Computed values

compound & symmetry & system & method & remark & result & measured \\
\hline
As2Au3La & C2/m & - & optPBE-vdW & - & density of states within about 0.4 eV of the Fermi level 0.212 states/eV per atom & - \\
GeLu4O14Si3 & R-3m & - & HSE06 & - & volume 10.1 Å³ per atom & - \\
MoSi2Zr2 & P4/mbm & +5.4% [110]/[001] shear strain & PET-OMAD-S (machine-learned potential) & - & energy relative to the unstrained cell 17.77 meV/atom; shear stress 6.434 GPa & - \\
Cd2SSe3Sn & Cm & Cm chemical order, 67% hetero-pairs & PBEsol & - & volume 28.0 Å³ per atom & - \\
Co7CuNi2 & P3m1 & at p = 12 GPa & mBEEF & - & net moment 1.36 μB per atom & - \\
LaNiO2 & R-3m & cell parameters taken from GdNiO2 & PBEsol+SOC & - & largest spin moment on one atom 0.813 μB; largest orbital moment on one atom, in size 0.166 μB & - \\
NiCdF6 & R-3 & - & PBEsol & doubtful & mean electron mass 3.38 electron masses & - \\
PdSe4Sn & C2/m & input structure in space group P-1 & r2SCAN & doubtful: it includes the strain energy of another functional's geometry & energy relative to the C2/m structure -0.02 meV/atom & - \\
Be7HgS5Se3 & P3m1 & - & SevenNet-0 (machine-learned potential) & - & energy of formation -0.78 eV per atom & - \\
CuLi8 & C2/m & - & PET-OMat-S (machine-learned potential) & - & lowest optical phonon at the zone centre (negative if imaginary) 66.88 cm⁻¹ & - \\
Al3Pu & Pm-3m & - & HISS & not the ground state & net moment 1.23 μB per atom & - \\
C6H6N2O2Te & P-1 & - & MACE-MPA-0+D3(BJ) (machine-learned potential) & - & volume 12.1 Å³ per atom & - \\
BeCd5Te6 & P3m1 & biaxial ε_∥ = -1.2%, (11-20) plane & HSE06 & - & calculated band gap 1.73 eV & - \\
Al4CdSb4Se & R3m & -2.4% [11-20] uniaxial strain & PBEsol & - & volume 28.8 Å³ per atom & - \\
Cs2F6Fe & P-3m1 & spin-unpolarized & PBEsol & - & density of states within about 0.4 eV of the Fermi level 0.926 states/eV per atom & - \\
silver bismuth telluride (AgBiTe2) & P4/mmm & - & WC & - & density of states within about 0.4 eV of the Fermi level 0.491 states/eV per atom & - \\
BiCuIn8Ni2 & P422 & - & PBEsol & - & density of states within about 0.4 eV of the Fermi level 0.459 states/eV per atom & - \\
AsHfSbZr & P3m1 & - & PET-OMat-S (machine-learned potential) & - & bulk modulus 110 GPa & - \\
GaInP2 & P3m1 & (0001) in-plane biaxial strain of +1.5%, no out-of-plane cell relaxation & r2SCAN & - & mean electron mass 0.11 electron masses & GaInP2 (alloy, F-43m): electron mass = 0.092 m_e (film, optically detected cyclotron resonance) \\
BGaIn3Sb5 & R3m & -2% [0001] uniaxial strain & r2SCAN & - & volume 30.3 Å³ per atom & - \\
CsLi2O4RbSn & P-1 & - & mBJ & - & mean electron mass 0.61 electron masses & - \\
Hf3Sn & Cmcm & - & r2SCAN & - & density 12.71 g/cm³; mean distance to the nearest neighbour 3.032 Å; lattice constant a 6.115 Å; lattice constant b 11.04 Å; lattice constant c 5.065 Å; mean distance from the Hf site to its 12 nearest neighbours 3.118 Å & - \\
O8SiSnTi2 & Imm2 & - & SevenNet-0+D3(BJ) (machine-learned potential) & - & energy of formation -2.61 eV per atom & - \\
Cu5MoNi & Cm & - & r2SCAN & - & volume 12.0 Å³ per atom & - \\
dititanium carbide (Ti2C) & P-3m1 & - & SCAN & - & density of states within about 0.2 eV of the Fermi level 0.717 states/eV per atom; mean Fermi velocity 2.683 10⁵ m/s & - \\
CaLaMg2 & Fm-3m & - & r2SCAN & - & energy of formation -0.12 eV per atom & - \\
FeMgSc2 & P4/mmm & - & LDA & without LO-TO splitting & top optical phonon 292 cm⁻¹ & - \\
Hf2Nb3MoN6 & Amm2 & -2% biaxial strain in the (001) plane & MACE-MPA-0 (machine-learned potential) & - & energy relative to the unstrained cell 15.03 meV/atom; mean in-plane stress, positive in tension -10.75 GPa & - \\
CoFeMn2Ni2 & P3m1 & - & LDA+SOC & - & net moment 1.94 μB per atom & - \\
Fe6In2SbSn & P-6m2 & spin-unpolarized & r2SCAN & - & density of states within about 0.4 eV of the Fermi level 1.892 states/eV per atom; energy relative to the ferromagnetic start 959.6 meV per Fe atom & - \\
orpiment (As2S3) & P21/c & - & MACE-MPA-0+D3(BJ) (machine-learned potential) & doubtful: it relaxed to a cell whose proportions differ from the given one's by over 8% & volume 22.5 Å³ per atom & volume = 23.14 Å³/atom (diffraction) \\
Ba2ZrO2Se2 & I4/mmm & - & r2SCAN & - & energy of formation -2.80 eV per atom & - \\